DFT results

ordered KTa₀.₅Nb₀.₅O₃ in No. 6, uniaxial strain ε = +1.5% along [001] / PBEsol / energy relative to the unstrained structure: 1.127 meV atom⁻¹ / uniaxial stress σ (positive in tension): 1.998 GPa
4H-germanium, under biaxial strain of +2.4% in the (0001) plane / PET-OMat-S (machine-learned potential) / cell volume per atom: 25.0 Å3/atom; vs experiment: unstrained Ge (Fd-3m): volume = 22.64 Å³/atom (298 K, diffraction)
Ge3 Si11 in No. 44, uniaxial strain ε = +3% along [100] / PBEsol / longest Si–X distance (X = first-shell neighbor): 2.417 Å / avg. transverse strain ε_T: -0.648 %
KCu4Se3 in P4/mmm, -1.2% uniaxial strain along [100] / r2SCAN / cell volume per atom: 19.3 Å3/atom
Hf1 Mg1 O6 Sr1 Ti1 in No. 47 / PBE (remark: doubtful) / m_h* (harmonic average over directions): 1.454 m₀
brannerite cadmium metavanadate, under biaxial strain of +1% in the (010) plane / AM05 / m_h* (harmonic average over directions): 1.150 m₀ / energy relative to the unstrained structure: 0.976 meV atom⁻¹ / mean in-plane stress (negative in compression): 1.276 GPa
ordered Sn₀.₂Si₀.₈ in No. 160, under biaxial strain of +1.5% in the (0001) plane / GFN1-xTB (tight binding) / cell volume per atom: 24.2 Å3/atom
AgInCr4Se8 in F-43m, -2.25% biaxial strain in the (111) plane / PBEsol / net magnetic moment μ: 0.85 Bohr magnetons per atom
ordered PbGe₀.₅Si₀.₅O₄ in No. 12, at the lattice parameters of Sn₂GeSiO₈ / LDA / calculated smallest direct gap: 1.427 eV
ordered Hg₀.₅Zn₀.₅S₀.₅Te₀.₅ in No. 156, under 6 GPa pressure / Stillinger-Weber (force field) / cell volume per atom: 24.3 Å3/atom
wurtzite ZnS in P63mc / PBEsol / calculated VBM–CBM gap: 2.16 eV; vs experiment: band gap = 3.91 eV (2H, 2 K, gap at Gamma)
C6 Si5 Sn1 in No. 156 / GFN1-xTB (tight binding) / C13: 82.64 GPa / C33: 424.8 GPa / C44: 96.80 GPa / Voigt-Reuss-Hill Poisson ratio ν_VRH: 0.244 / calculated Vickers hardness (empirical relation): 18.76 GPa / v_L (polycrystal): 9.628 km/s
InGa2AlSb4 in R3m, +1.5% biaxial strain in the (0001) plane / r2SCAN / cell volume per atom: 31.3 Å3/atom
B1 Cl4 In1 S1 in No. 216 / PET-MAD-S 1.6 (machine-learned potential) / frequency of the lowest Γ-point optical mode (negative values denote imaginary frequencies): -91.21 cm^-1
ordered Mg₀.₅Zn₀.₅O in No. 166, uniaxial strain ε = -1.2% along [0001] / r2SCAN / average electron effective mass: 0.29 m₀
ZnO in P42/mnm / BLYP / cell volume per atom: 13.3 Å3/atom; vs experiment: ZnO (P63mc): volume = 11.80 Å³/atom (diffraction)